Calculated properties

| formula | space group | case | lab value | method | result |
|---|---|---|---|---|---|
| TiV2O6 | C2/m | - | - | r2SCAN+U | E_form -2.7 eV per atom |
| intermetallic Ni3Sn4 | C2/m, monoclinic | (112)-oriented surface, spin polarization neglected | - | r²SCAN | work function φ 4.4 eV |
| chromium tungsten fluoride (CrWF6) | R32, rhombohedral | (0001)-oriented surface | - | r2SCAN+U | surface energy 1.1 J m-2 |
| CrGeTe3 | Fdd2, orthorhombic | - | CrGeTe3 (phase not stated): band gap = 0.86 eV (77 K, at surface of bulk sample, scanning tunnelling spectroscopy) | r2SCAN+rVV10 | calculated energy gap 0.1 eV |
| barium cobalt tin nitride (BaCo2SnN2) | Pmmn, orthorhombic | - | - | r²SCAN | crystal density 5.73 g/cm³; decomposition energy (negative if stable) 259 meV atom⁻¹; cohesive energy Ec 4.14 eV per atom; density of states at the Fermi level 0.08 per eV per atom |
| nickel platinum oxide (Ni2PtO4) | P2221, orthorhombic | - | - | r2SCAN+U | modulus of rigidity 32 GPa; Young's modulus 91 GPa |
| intermetallic Co16Ni8Au3 | P-3m1, trigonal | - | - | r²SCAN | calculated energy gap 0.0 eV |
| GeSb2S7 | P-1, triclinic | - | - | r2SCAN+rVV10 | V/N 26 Å³/atom |
| intermetallic NdZr3Ta2 | Pm, monoclinic | spin polarization neglected | - | r²SCAN | crystal density 9.17 g/cm³; density of states at the Fermi level 1.062 per eV per atom |
| 2H delafossite AgAlO2 | - | - | volume = 11.09 Å³/atom (diffraction) | r²SCAN | V/N 11 Å³/atom |
| titanium telluride (Ti3Te7) | C2/m, monoclinic | - | - | r2SCAN+rVV10 | E_form -0.7 eV per atom |
| rubidium beryllium antimonide (RbBeSb) | Cmce, orthorhombic | - | - | r²SCAN | E_form -0.1 eV per atom |
| strontium lanthanum manganese oxide (SrLa2MnO6) | C2/c, monoclinic | - | - | r2SCAN+U | E_form -3.1 eV per atom |
| InZr3N5 | Pbam | - | - | r²SCAN | E_form -1.3 eV per atom |
| calcium palladium oxide (CaPdO3) | Cmcm, orthorhombic | - | - | r²SCAN | calculated min. direct gap 1.21 eV |
| gallium rhenium iodide (GaReI6) | R3m, rhombohedral | - | - | r2SCAN+rVV10 | calculated min. direct gap 1.03 eV |
| cobalt rhodium oxide (CoRh3O6) | P-3m1, trigonal | - | - | r2SCAN+U | V/N 11 Å³/atom |
| Sr7Fe2Al2Ti4As2O17 | I4/mmm | - | - | r²SCAN | largest atomic magnetic moment 2.85 Bohr magnetons; Js 0.00 T; abs((N_↑ − N_↓)/(N_↑ + N_↓)) at EF 0.00 %; E(lowest non-FM order) − E(FM) -242 meV per magnetic atom |
| Ba5Bi2O2 | P4/mmm | (112) surface | - | r2SCAN+rVV10 | surface energy 0.6 J m-2 |
| PbFe4PoO9 | Pmc21 | - | - | r²SCAN | calculated min. direct gap 1.63 eV |
| intermetallic Li2Co | R-3m, rhombohedral | - | - | r²SCAN | V/N 13 Å³/atom |
| HgC6As | P3, trigonal | - | - | r2SCAN+rVV10 | crystal density 5.60 g/cm³; cohesive energy Ec 6.20 eV per atom; density of states at the Fermi level 0.069 per eV per atom |
| manganese aluminum boride (Mn3AlB) | Pm-3m, cubic | - | - | r²SCAN | E_form -0.2 eV per atom |
| magnesium molybdenum oxide (Mg2MoO4) | Fd-3m, cubic | double counting: following, bands: pbesol, kelvin: 600 | - | PBEsol+DMFT at 600 K | magnetic-ion contribution to the states at the poorer edge of that gap 73 % |
| intermetallic CoZn | P4/mmm, tetragonal | (201)-oriented surface | - | r²SCAN | surface energy 1.7 J m-2 |
| MgVSiO4 | Imma | - | - | r2SCAN+U | E_form -2.9 eV per atom |
| Ni3BIO8 | R-3m, rhombohedral | - | - | r2SCAN+U | E_form -1.1 eV per atom |
| Nb3Cr | Pm-3n | - | - | r²SCAN | V/N 17 Å³/atom |
| zinc oxide (Zn5O4) | I-4, tetragonal | - | - | r2SCAN+rVV10 | magnetization M 0.0 μ_B/atom |
| intermetallic TiMo4Mn3 | R-3m, rhombohedral | (11-23)-oriented surface | - | r²SCAN | surface energy 2.5 J m-2 |
| Na3GaAs2 | Ibam | - | - | r²SCAN | incompressibility 23 GPa |
| CeBi3Ir4O14 | R-3m | - | - | r²SCAN | modulus of rigidity 85 GPa; Young's modulus 223 GPa |